NaO8Tc2Tl [I-4] by HSE → calculated E_g 3.0 eV
Li2MgSnS4 [P4122] by HSE06 with spin-orbit coupling → calculated E_g 2.3 eV
OsScSi [P-62m] by r²SCAN → calculated E_g 0.0 eV
Cs3P7 [R3c] by DD-r2SCANH with spin-orbit coupling → calculated E_g 3.8 eV
BaH3Mn [Pm-3m] by r²SCAN → calculated E_g 0.0 eV
KNaIn2Te4 [I422] by r2SCAN+rVV10 → calculated E_g 1.1 eV
Mg4Ni2O8Si [I4/mmm] by HSE → calculated E_g 4.9 eV
LaO4V [P6222] by GGA-PBE → calculated E_g 3.3 eV [experimental value: LaO4V (monoclinic monazite, P21/c): band gap 3.4 eV (powder, 300 K, diffuse reflectance)]
FNSr2 [R-3m] by HSEsol → calculated E_g 2.7 eV
CsFeO4Si [F-43m] by r²SCAN → calculated E_g 2.8 eV
F7SrTa [R3m] by PBE0 → calculated E_g 8.8 eV
LaTe2Tl [R-3m] by HSE → calculated E_g 1.3 eV
CuInTe2 [I-42d] by r2SCAN+rVV10 → calculated E_g 0.5 eV [experimental value: band gap 0.96 eV]
w-AsB by HSE → calculated E_g 1.8 eV [experimental value: AsB (cubic (zinc blende), F-43m): band gap 1.82 eV (single crystal, 300 K, UV-visible absorption)]
CaCu3O4 [Cmmm] by HSE → calculated E_g 2.9 eV
BaCr2H4O [I4mm] by r²SCAN → calculated E_g 0.7 eV
BeF5Sb [C2/m] by r2SCAN+rVV10 → calculated E_g 3.1 eV
AgNiZr4 [I422] by r²SCAN → calculated E_g 0.0 eV
AuTl5Te2 [I4/mcm], no spin by r²SCAN → calculated E_g 0.0 eV
Al2B4Ca2O11 [C2/c] by DD-r2SCANH → calculated E_g 9.0 eV
Li3O4RbTi [P-1] by r²SCAN → calculated E_g 5.2 eV
Cs2Mn4SnTe3 [Amm2] by r2SCAN+rVV10 → calculated E_g 0.8 eV
AcCsS4Si [P212121] by HSEsol → calculated E_g 4.0 eV
F6LiP [P312], start: r²SCAN by GW (G0W0 from r2SCAN) → calculated E_g 14.0 eV